## InAg2Ba2 (space group Immm)
DFT-PBEsol results
room-temperature resistivity: 44.7 μΩ cm

## Ga4SiO8 (space group C2/m)
mTASK results
calculated direct gap E_g,dir: 4.682 eV

## SnScTe3 (space group P-31m)
PET-OMat-S+D3(BJ) (machine-learned potential) results
frequency of the lowest Γ-point optical mode (negative values denote imaginary frequencies): 37.10 cm^-1

## ScInO3 (space group Pna21)
r2SCAN+D3(BJ)-ATM results
calculated energy gap: 3.37 eV

## Al3GaAsSb3 (space group R3m)
TASK results
effective mass of electrons: 0.13 mₑ

## scheelite LuNbO4 (space group I41/a)
r2SCAN+rVV10 results
volume: 11.7 Å³ per atom

## InPS2Se2 (space group P1)
DFT-HSE06 results
calculated direct gap E_g,dir: 3.225 eV

## MoTiSi (space group P4/nmm)
HISS results
remark: without LO-TO splitting
ω_max(Γ): 427 cm^-1

## hafnium disulfide (space group Fd-3m)
DFT-r2SCAN results
volume: 23.2 Å³ per atom

## hexagonal palladium silicide
DFT-PBEsol results
volume: 13.9 Å³ per atom
experiment: volume = 13.94 Å³/atom (diffraction)

## Co5Si (space group Cmmm)
DFT-HSE06 results
remark: doubtful
frequency of the lowest Γ-point optical mode (negative values denote imaginary frequencies): 183.5 cm^-1

## AlWO4 (space group P2_1/c)
DFT-PBEsol results
DOS near E_F (about ±0.4 eV): 0.462 states/eV per atom

## Ag2KCs3P2 (space group Pm)
vdW-DF results
effective mass of electrons: 0.33 mₑ

## SrIrRhSe6 (space group P312)
DFT-r2SCAN results
remark: without LO-TO splitting
ω_max(Γ): 218 cm^-1

## GaCo2Sc3 (space group P4/mmm), -1.2% uniaxial strain along [001]
DFT-HSE06 results
remark: without LO-TO splitting
ω_max(Γ): 271 cm^-1

## MoTa4 (space group R-3m)
SevenNet-l3i5 (machine-learned potential) results
compression modulus: 209 GPa

## GaCu2Ti (space group P4/mmm)
WC results
calculated energy gap: 0.00 eV

## Al2ScGaN4 (space group Cm)
mBEEF results
volume: 9.4 Å³ per atom

## L12 Ni3Ge, -4.5% biaxial strain in the (111) plane
DFT-HSE06 results
volume: 10.4 Å³ per atom

## Al3B2As5 (space group Imm2)
PET-MAD-S 1.6 (machine-learned potential) results
Debye temperature from elastic constants: 473.4 K

## PbCaSO6 (space group P312)
HISS+SOC results
volume: 12.1 Å³ per atom

## Zn5MgO6 (space group P-3m1), -0.5% uniaxial strain along [0001]
DFT-PBEsol results
E_strained − E_unstrained: 0.179 meV per atom
σ_uniaxial (tensile > 0): -1.180 GPa

## Hg2Cu3S3Te2 (space group R3m)
DFT-r2SCAN results
DOS near E_F (about ±0.2 eV): 0.610 states/eV per atom

## ZrRu2Sn (space group Fm-3m)
HISS results
remark: doubtful
calculated direct gap E_g,dir: 0.911 eV